monoclinic Ba2BiSbS6 in C2/m, monoclinic | AM05 | density of states N(E) averaged over approximately EF ± 0.4 eV 0.269 states/eV per atom
3R-niobium disulfide, two-dimensional crystal, 2 ML | PBE+D3(BJ) | density of states N(E) averaged over approximately EF ± 0.2 eV 0.849 states/eV per atom
M'-yttrium tantalate, neutral Y vacancy, 24-atom supercell | optB88-vdW | total magnetic moment per cell 3 μ_B | maximum site-projected spin moment 0.441 μ_B
orthorhombic Ta2GaAl in Pmmm, orthorhombic, (110) face, t_film = 7.0 Å | DFT (PBE) | calculated energy band gap 0.00 eV
monoclinic WMoS4 in C2/m, monoclinic, two-dimensional crystal, 1-layer slab | vdW-DF-cx | calculated energy band gap 1.82 eV [experiment: WMoS4 (alloy, P63/mmc): optical gap = 1.87 eV (1 layer, reflectance contrast at room temperature)]
tetragonal RuCo2NiSi8 in P4/mmm, tetragonal, Ga on the Co site, 1-in-4 replacement | SevenNet-l3i5 (machine-learned potential) | substitution energy E_sub 2.18 eV
rhombohedral Ti2NP in R-3m, rhombohedral, (11-20) face, t_film = 6.4 Å | DFT (PBE) | density of states N(E) averaged over approximately EF ± 0.2 eV 0.597 states/eV per atom
tetragonal WCu in P4/mmm, tetragonal, neutral H at an interstitial site, Cu-rich environment, 32 atoms per supercell | vdW-DF-cx (remark: doubtful: it includes the strain energy of another functional's geometry) | defect formation energy 0.05 eV
2H-molybdenum ditelluride, Br on the Te site, 1-in-16 replacement | rev-vdW-DF2 | calculated occupied-unoccupied gap 0.000 eV
RbKTc2O8 in I-4 | revPBE | bulk modulus B0 13 GPa
alpha-Ti3C2Si, N on the C site, 1-in-16 replacement | DFT (r2SCAN) | a-axis lattice constant 3.061 Å | cell length c 17.68 Å | doped-site bond distance d_avg, averaged over the 6 nearest neighbours 2.126 Å | volumetric strain based on volume per atom -0.411 %
orthorhombic HfZrSi2 in Pmc21, orthorhombic, (010) face, t_film = 10.6 Å | DFT (PBE) | mean nearest-neighbor separation 2.574 Å | height difference between the highest and lowest nuclei in the film 9.513 Å | shortest interatomic distance 2.424 Å
rhombohedral LiMgH3 in R3c, rhombohedral, (11-20) face, t_film = 7.4 Å | hybrid DFT (HSE06) | calculated energy band gap 3.96 eV
trigonal CaZnO2 in P3m1, trigonal, Ag on the Ca site (site 1 of 3), 1-in-12 replacement | PBEsol+U | calculated widest band gap in the vicinity of the Fermi level 1.403 eV | calculated occupied-unoccupied gap 0.000 eV
AlBN2 in P3m1, neutral B-on-Al antisite, 36-atom cell, from the pure elements | DFT (r2SCAN) (remark: doubtful: it includes the strain energy of another functional's geometry) | defect formation energy 0.28 eV
Lu2YN3 in Immm, (010) surface, 4.8 Å film | DFT (PBEsol) | VBM depth below vacuum 2.70 eV
monoclinic ZnPS3 in C2/m, monoclinic, two-dimensional crystal, 2 ML | PBEsol+D3 | conduction band minimum below the vacuum level 3.88 eV
indium antimonide-I, Fe on the In site, 1-in-16 replacement | DFT (PBEsol) (remark: doubtful) | substitution energy E_sub 1.68 eV
monoclinic HfSn2S6 in C2/m, monoclinic, two-dimensional crystal, 2 ML | PBE+D3(BJ) | mean nearest-neighbor separation 2.561 Å | z_max − z_min of the atomic positions 8.808 Å | average interlayer distance d 5.849 Å
C11b tungsten disilicide, vanadium on the W site, 20% V-doped | DFT (PBE) | density of states N(E) averaged over approximately EF ± 0.4 eV 0.229 states/eV per atom
Cs6InAs3 in P21/m, (010) surface, 12.9 Å film | DFT (PBE) | mean nearest-neighbor separation 3.230 Å | height difference between the highest and lowest nuclei in the film 14.27 Å | shortest interatomic distance 2.656 Å
rock-salt aluminum nitride, (110) face, t_film = 11.5 Å | PBE0@PBE | calculated energy band gap 3.12 eV [experiment: bulk AlN (wurtzite, P63mc): band gap = 6.2 eV (298 K)]
rhombohedral Ag2Al5 in R-3m, rhombohedral, (11-20) face, t_film = 4.3 Å | SevenNet-0 (machine-learned potential) | γ_surf 0.85 J/m^2
orthorhombic Nb2GeS in Imm2, orthorhombic | PET-OMat-S (machine-learned potential) (remark: without LO-TO splitting) | highest optical phonon frequency at Γ 341 cm^-1
Nb4AsN3 in C2 | PET-MAD-S 1.6 (machine-learned potential) | bulk modulus B0 245 GPa
HfNbAl6 in C2/m, (010) surface, 7.8 Å film | DFT (r2SCAN) | calculated energy band gap 0.00 eV
monoclinic BiTaSe4 in Cm, monoclinic, two-dimensional crystal, 1-layer slab | PBE+D3(BJ) | WF 5.49 eV
L12 Fe3Pt | DFT (PBE) | a-axis lattice constant 3.738 Å | crystallographic density Dx 11.53 g cm⁻³ | mean nearest-neighbor separation 2.643 Å | shortest interatomic distance 2.643 Å [experiment: a = 3.727 Å (Cu3Au type (L1_2))]
NiCuAl in Imm2 | DFT (PBE) | cell volume per atom 12.2 Å^3/atom
monoclinic TiSnSe4 in P2/m, monoclinic, As on the Se site (next to 1 Sn and 2 Ti), 1-in-16 replacement | PBE+D3(BJ) | substitution energy E_sub 1.08 eV
tetragonal K5Ca2P3 in I4/mmm, tetragonal | DFT (PBEsol) | conduction-band effective mass 0.21 mₑ
α-SnO in P4/nmm, sheet, 2 layers | DFT-LDA | calculated energy band gap 0.82 eV [experiment: SnO (P4/nmm): optical gap = 4.2 eV (nanostructure, 1 layer, electron energy-loss onset)]